Simulation summary

r²SCAN run on Y2NpS3 (I4/mmm) finished: average volume per atom = 21.5 Å³/atom
r²SCAN run on Sc₅Tc(100) surface (C2/m, No. 12) finished: E_vac − E_F = 2.88 eV
r²SCAN run on YAG (yttrium aluminum garnet), (100) slab (remark: may be polar) finished: surface energy σ = 2.56 J m-2
r²SCAN run on ScVNi₂Sn₂(11-20) surface (R3m, No. 160), non-spin-polarized finished: surface energy σ = 1.83 J m-2
HSE run on MgFe₂PdO₆ (R3, No. 146) finished: computed energy gap = 2.50 eV
HSE run on YSc3O6 (Ia-3) finished: computed minimum direct band gap = 5.47 eV
r²SCAN run on LiPt₃Be₂ (P4/mmm, No. 123) finished: G = 93 GPa, Young's modulus E = 238 GPa
r²SCAN with independent particles and HSE06's gap, at 589 nm run on YAlCO (P6₃mc, No. 186) finished: birefringence Δn at 589 nm for a photon energy below the direct gap = 0.287, refractive index at 589 nm (for photon energies below the direct gap) = 2.68
HSE run on samarium orthoaluminate perovskite (remark: 4f levels left out) finished: computed minimum direct band gap = 6.37 eV, computed band gap with SOC = 6.33 eV
Meep, on r²SCAN run on YNi₄B (P6/mmm, No. 191) finished: wire-grid PER at 193 nm = 15.8 dB, WGP transmittance at 193 nm = 26 %
optB86b-vdW run on FeB-type YPt finished: E_f = -1.29 eV atom⁻¹ [expt.: formation enthalpy = -208 kJ/mol (powder, direct synthesis calorimetry at 1473 K)]
r²SCAN run on AgZn₂GaO₄ (I-42m, No. 121) finished: LTC in the direction of easiest heat flow at 300 K from the phonon Boltzmann equation at the r2SCAN level = 3.85 W m⁻¹ K⁻¹
HSE06, on the structure from r²SCAN+U run on LiMo2O4 (Imma) finished: optical dielectric constant = 6.06
G₀W₀@r²SCAN, with spin-orbit coupling where it matters, at 300 K run on BaS3 (P-421m) finished: valence-band density of states mass from G₀W₀ = 1.64 mₑ
Boltzmann equation in r²SCAN+U run on CuMnO₂ (C2/m, No. 12) finished: wave-like tunneling fraction of the lattice thermal conductivity at 300 K from the Boltzmann transport equation with r2SCAN+U = 0.56 %, r2SCAN+U average phonon linewidth-to-frequency ratio at 300 K = 1.9 %
Boltzmann equation in r²SCAN, with S's mass set to 91 run on Zr₃AuS (Cmcm, No. 63), temperature: 300, mass of: S, mass: 91.0 finished: average phonon linewidth-to-frequency ratio at 300 K from the r2SCAN Boltzmann transport equation with the mass of one element modified = 2.04 %, wave-like tunneling fraction of the lattice thermal conductivity at 300 K from the Boltzmann transport equation in r2SCAN with the mass of one element altered = 5.34 %, 4-phonon to total scattering rate ratio τ_4ph⁻¹/τ_tot⁻¹ for heat-carrying modes with one element's mass rescaled (phonon BTE, r2SCAN, 300 K) = 5.9 %, mean free path above which phonons carry half of the heat at 300 K (Boltzmann transport equation, r²SCAN, altered mass for one element) = 12.2 nm
Meep, on r²SCAN run on ordered In₀.₅Ga₀.₅Bi (I-42d, No. 122) finished: contrast for dense lines and spaces on the mask = 92.9 %, mask's best-focus shift between two pitches = 16.4 nm
r²SCAN+rVV10 run on AgCuAl₂S₄ (I-4, No. 82) finished: net magnetization = 0.00 μB/atom
r²SCAN+U run on orthorhombic chromium molybdate (Pbcn, No. 60) finished: E_f = -2.06 eV atom⁻¹
r²SCAN run on SrCaPt (P21/c) finished: mean interband contribution to Im ε between 800 and 2500 nm = 29.9, average C_abs/V of a small sphere in water (λ = 700–1350 nm) = 7.9 μm² per μm³, average C_abs/V of a small sphere in water (λ = 400–700 nm) = 32.8 μm² per μm³
Boltzmann equation in r²SCAN run on ScVO₂(SeO₃)₂ (P2₁/c, No. 14) finished: coherence fraction κ_C/(κ_P + κ_C) at 300 K from r2SCAN BTE calculations = 30.82 %, highest-to-lowest directional ratio of lattice thermal conductivity κ_l at 300 K obtained by solving the BTE with r2SCAN force constants = 1.47, lowest principal lattice thermal conductivity at 300 K from the phonon Boltzmann equation with r2SCAN force constants = 1.23 W m⁻¹ K⁻¹, mean relative phonon linewidth at 300 K (BTE, r2SCAN) = 3.19 %, BTE-calculated mean phonon thermal conductivity κ_ph at 300 K using the r²SCAN functional = 1.45 W m⁻¹ K⁻¹
r²SCAN run on Ti₃ZnN (Cmcm, No. 63) finished: r2SCAN resistivity of a square wire of width 8 nm at 300 K, including any spin-orbit correction = 28.9 μΩ cm, Drude relaxation time at 300 K (r2SCAN, with any spin-orbit correction) = 10.5 fs, ρ_ph(77 K) from Ziman's resistivity formula = 4.48 μΩ cm, unscreened free-carrier plasma energy (r2SCAN meta-GGA, any SOC correction included) = 3.25 eV, (1/ρ)(dρ/dT) of the phonon-limited resistivity at 300 K in r2SCAN with any SOC correction = 0.401 % per K, resistivity anisotropy ρ_max/ρ_min (r2SCAN, with any spin-orbit correction) = 6.02
r²SCAN, from the optical spectrum run on Zr6Pb2O (P4/mnc) finished: plasma frequency ω_p of the free electrons = 2.27 eV
r²SCAN run on Sr₃Fe₂O₅(001) surface (Immm, No. 71) finished: E_vac − E_VBM = 2.18 eV